Calculated properties

At the r2SCAN meta-GGA level, Mn3Fe [Pmmm] shows a mean atomic volume of 13.2 Å³ per atom.
At the r2SCAN meta-GGA level, MnCo2In4 [P4/mmm] shows a mean atomic volume of 18.2 Å³ per atom.
According to r²SCAN+U, Na4Cu3FeO8 [R-3m] has a mean atomic volume of 10.2 Å³ per atom.
At the DFT-LDA level, Nb2Te2Se [C2/m] shows a mean atomic volume of 21.7 Å³ per atom.
According to r2SCAN meta-GGA, Hf3C2N [Immm] has a mean atomic volume of 12.2 Å³ per atom.
According to r2SCAN meta-GGA, Ag2InAlSe4 [I-4] has a mean atomic volume of 26.3 Å³ per atom.
At the HSE06+D3 level, aluminum monosulfide (AlS) [R-3m] shows a mean atomic volume of 20.9 Å³ per atom.
According to r²SCAN+U, Na2Ni3O5 [P-1] has a mean atomic volume of 9.6 Å³ per atom.
According to r²SCAN+rVV10, CsSmSiS4 [P212121] has a mean atomic volume of 26.9 Å³ per atom. Experimentally, it has a volume of 27.34 Å³/atom (diffraction).
According to r²SCAN+rVV10, Al2(CN2)3 [R-3c] has a mean atomic volume of 10.5 Å³ per atom.
According to r2SCAN meta-GGA, Ba3MgIr2O9 [P63/mmc] has a mean atomic volume of 13.6 Å³ per atom.
According to r²SCAN+D4, yttrium sulfide fluoride (YSF) [P6_3/mmc] has a mean atomic volume of 19.6 Å³ per atom. In the lab, it shows a volume of 19.88 Å³/atom (diffraction).
At the r2SCAN meta-GGA level, V2GaC [P63/mmc] shows a mean atomic volume of 11.8 Å³ per atom.
According to r2SCAN meta-GGA, potassium triiodide (KI3) [Pnma] has a mean atomic volume of 43.2 Å³ per atom.
At the r2SCAN meta-GGA level, MnCo5Ga6 [Immm] shows a mean atomic volume of 12.1 Å³ per atom.
According to r2SCAN meta-GGA, AlB [R3m] has a mean atomic volume of 11.1 Å³ per atom.
At the r2SCAN meta-GGA level, Hg5OS4 [I-4m2] shows a mean atomic volume of 24.1 Å³ per atom.
According to r2SCAN meta-GGA, La2GeSi2 [Cmcm] has a mean atomic volume of 23.9 Å³ per atom.
According to r2SCAN meta-GGA, Zn2InSbO6 [R3] has a mean atomic volume of 11.3 Å³ per atom.
According to r²SCAN+rVV10, NdW6S8 [R-3] has a mean atomic volume of 18.3 Å³ per atom.
At the r2SCAN meta-GGA level, MoRu3 [P-6m2] shows a mean atomic volume of 14.0 Å³ per atom.
At the r2SCAN meta-GGA level, RbSm3F10 [Fm-3m] shows a mean atomic volume of 14.9 Å³ per atom. As measured, it has a volume of 14.89 Å³/atom (293 K, diffraction).
According to r2SCAN meta-GGA, gallium(III) oxide (Ga2O3) [Cmc2_1] has a mean atomic volume of 14.3 Å³ per atom. Experimentally, Ga2O3 (C2/m) has a volume of 10.44 Å³/atom (273 K, diffraction).
According to r²SCAN+rVV10, CaCu2Sn2 [C2/m] has a mean atomic volume of 20.8 Å³ per atom.